monoclinic SnPtS₂TeSe in #12, uniaxial [010] strain of -2.4% by rVV10 (remark: without LO-TO splitting) => maximum zone-center phonon frequency (no LO-TO splitting) 282 cm⁻¹
monoclinic Tl₂Te (thallous telluride) in #12, using the In₂Te cell parameters by DFT-r2SCAN (remark: without LO-TO splitting) => maximum zone-center phonon frequency (no LO-TO splitting) 113 cm⁻¹
C40 chromium disilicide in #180, uniaxial [112̄0] strain of +3% by MACE-MPA-0 (machine-learned potential) (remark: without LO-TO splitting) => maximum zone-center phonon frequency (no LO-TO splitting) 417 cm⁻¹ [measured: unstrained CrSi2 (P6422): highest zone-centre phonon 456 cm⁻¹ (single crystal, 295 K, circularly polarised Raman)]
rhombohedral BiAlF₆ in #148, under 8 GPa by DFT-HSE06 (remark: without LO-TO splitting) => maximum zone-center phonon frequency (no LO-TO splitting) 614 cm⁻¹
trigonal Cs₂LiInF₆ in #164, +0.75% shear, axes [112̄0] and [0001] by DFT-r2SCAN (remark: without LO-TO splitting) => maximum zone-center phonon frequency (no LO-TO splitting) 520 cm⁻¹
triclinic SbP₃O₄F₄ in #1, using the SbAs₃O₄F₄ cell parameters by r²SCAN+D3(BJ) (remark: without LO-TO splitting) => maximum zone-center phonon frequency (no LO-TO splitting) 930 cm⁻¹
tetragonal ordered SrI₀.₅Br₁.₅ in #115 by DFT-PBEsol (remark: without LO-TO splitting) => maximum zone-center phonon frequency (no LO-TO splitting) 132 cm⁻¹
tetragonal MgIrGa in #107 by DFT-PBEsol (remark: doubtful: differences from other cells or methods may come from unequal k-meshes, smearings or other settings; without LO-TO splitting) => maximum zone-center phonon frequency (no LO-TO splitting) 322 cm⁻¹
ZrNi4Sn in F-43m by DFT-r2SCAN (remark: without LO-TO splitting) => maximum zone-center phonon frequency (no LO-TO splitting) 349 cm⁻¹
PtSnTe3S in P3m1, +1% uniaxial strain along [11-20], other dimensions held by rVV10 (remark: without LO-TO splitting) => maximum zone-center phonon frequency (no LO-TO splitting) 206 cm⁻¹
cubic Ba₂AlTaO₆ (barium aluminum tantalate) in #225 by DFT-PBEsol (remark: without LO-TO splitting) => maximum zone-center phonon frequency (no LO-TO splitting) 780 cm⁻¹
rhombohedral LaAlO3 in R-3c by DFT-PBEsol (remark: without LO-TO splitting) => maximum zone-center phonon frequency (no LO-TO splitting) 755 cm⁻¹